* antifluorite Rb2S, -3% equibiaxial strain in (001): MACE-MPA-0 (machine-learned potential) average volume per atom 38.3 Å^3/atom [expt.: unstrained Rb2S (Fm-3m): volume = 37.31 Å³/atom (diffraction)]
* GaY3O6 (Cmc21), uniaxially strained by +0.5% along [001]: MACE-MPA-0+D3(BJ) (machine-learned potential) average volume per atom 13.5 Å^3/atom
* GeSiO4 (Cmmm): rigid-ion Morse (force field) average volume per atom 8.9 Å^3/atom
* B2 RhAl: SCAN average volume per atom 13.0 Å^3/atom
* Si2CGe (P3m1), -1% biaxial strain in the (10-10) plane: LDA average volume per atom 14.5 Å^3/atom
* B20 RuSi: PBEsol average volume per atom 12.9 Å^3/atom
* MoSSe (P-6m2): PBE+D3(BJ) average volume per atom 18.4 Å^3/atom
* PtSr2TeO6 (I4/m), -0.75% equibiaxial strain in (100): PBE average volume per atom 13.8 Å^3/atom
* InCdHg4Sr2 (R-3m), uniaxially strained by +0.8% along [1-100]: PET-MAD-S 1.6 (machine-learned potential) average volume per atom 26.4 Å^3/atom
* MoWTe4 (P-6m2): rev-vdW-DF2 average volume per atom 25.4 Å^3/atom
* Pd5PtFe6 (P4/mmm), uniaxially strained by -1.6% along [100]: MACE-MPA-0 (machine-learned potential) average volume per atom 13.9 Å^3/atom
* Zn4HgS5 (I-4m2): MACE-MPA-0 (machine-learned potential) average volume per atom 21.5 Å^3/atom
* Si3Sn (P3m1), pressurized to 1.5 GPa: PBEsol average volume per atom 22.8 Å^3/atom
* Cu3AgZr2 (P3m1): SevenNet-0 (machine-learned potential) average volume per atom 17.4 Å^3/atom
* NiAs2O6 (P-31m), +2% equibiaxial strain in (0001): MACE-MPA-0 (machine-learned potential) average volume per atom 10.6 Å^3/atom
* Li4SiGeO6 (Cm), +1.2% uniaxial strain along [001]: PET-OMat-S (machine-learned potential) average volume per atom 10.6 Å^3/atom
* Sn5Li13 (P-3m1), pressurized to 3 GPa: r²SCAN average volume per atom 16.6 Å^3/atom [expt.: Sn5Li13 (P-3m1) at ambient pressure: volume = 18.20 Å³/atom (diffraction)]
* WSSe (P-6m2), +2.4% equibiaxial strain in (0001): PBE+D3(BJ) average volume per atom 19.3 Å^3/atom
* spinel Ti2MnO4, uniaxially strained by +0.5% along [110]: PBEsol average volume per atom 10.8 Å^3/atom
* Al2Ta (P6222), pressurized to 16 GPa: PBEsol average volume per atom 14.9 Å^3/atom
* Li2TaNbO6 (R3), -2% biaxial strain in the (0001) plane: SevenNet-l3i5+D3(BJ) (machine-learned potential) average volume per atom 10.4 Å^3/atom
* WP (P-6m2): PBE average volume per atom 14.7 Å^3/atom [expt.: WP (Pnma): volume = 14.39 Å³/atom (diffraction)]
* galena (PbS): PET-MAD-S 1.6 (machine-learned potential) average volume per atom 26.8 Å^3/atom [expt.: volume = 26.15 Å³/atom (diffraction)]
* ZnMgO2 (R-3m): vdW-DF-cx average volume per atom 9.7 Å^3/atom